zinc-blende CdTe [F-43m]; DFT (LDA) (remark: without LO-TO splitting); highest zone-center phonon frequency: 148 cm⁻¹ [measured: highest zone-centre phonon = 141 cm⁻¹ (Raman scattering)]